Calculated properties

Compound & Symmetry & Theory & Volume [Å³ per atom] & expt. \\
\hline
Ti$_2$Ca$_2$BaO$_7$ & I4/mmm & r2SCAN & 12.6 & - \\
SnCaSr & Pnma & r2SCAN & 35.0 & volume = 35.12 Å³/atom (diffraction) \\